Computed values

Calculations on CdCuO6Se2 [P21/c] with r²SCAN0 yield a theoretical band gap of 5.39 eV.

Calculations on fluorite-type SrCl2 [Fm-3m] with vdW-DF2 yield a bulk modulus of 35 GPa. As measured, SrCl2 (Fm-3m) has a bulk modulus of 36 GPa (fluorite, 298 K, isothermal, from single-crystal constants, Brillouin scattering elastic constants).

With DFT-PBEsol, we obtain for goslarite (ZnSO4·7H2O) a bulk modulus of 29 GPa.

With LAK, we obtain for omega-tungsten diboride a lattice constant a of 3.019 Å and a lattice constant c of 14.085 Å. In the lab, it shows a = 2.986, c = 13.887 Å (polycrystal, Guinier X-ray powder diffraction).

Calculations on orthorhombic palladium monogermanide with r²SCAN-L yield a volume of 16.4 Å³ per atom. In the lab, PdGe (Pnma) shows a volume of 15.75 Å³/atom (diffraction).

Calculations on B9BaLiO15 [R-3c] with PBE0 yield an energy of formation of -2.65 eV per atom.

With optB86b-vdW, Reuss's bound, as under hydrostatic pressure, we obtain for triclinic CuWO4 [P-1] a bulk modulus of 82 GPa. Measurements on CuWO4 (P-1) find a bulk modulus of 139 GPa (triclinic cuproscheelite, high-pressure powder x-ray diffraction).

Calculations on 1T-titanium disulfide [P-3m1] with HSEsol yield a volume of 19.2 Å³ per atom. Experiment gives it a volume of 19.14 Å³/atom (diffraction).